First-principles data

r2SCAN+rVV10 run on AlB3O6 [P-1] finished: volume = 9.1 Å³/atom
DFT (PBEsol) run on TaNbN [#157] finished: volume = 13.2 Å³/atom
r2SCAN+rVV10 run on LaPI [#14] finished: volume = 30.4 Å³/atom
r2SCAN+U+rVV10 run on Cs2AgMoCl6 [#146] finished: volume = 28.4 Å³/atom
DFT (r2SCAN) run on KReO4 [#63] finished: volume = 18.8 Å³/atom; vs experiment: KReO4 (I41): volume 16.84 Å³/atom (diffraction)
r2SCAN+rVV10 run on RbSb [#152] finished: volume = 43.9 Å³/atom; vs experiment: RbSb (P21/c): volume 41.24 Å³/atom (293 K, diffraction)
r2SCAN+U+rVV10 run on Rb2WBr6 [P4/mnc] finished: volume = 32.0 Å³/atom; vs experiment: Rb2WBr6 (Fm-3m): volume 32.06 Å³/atom (diffraction)
DFT (PBEsol) run on CoIrGa [#123] finished: volume = 12.6 Å³/atom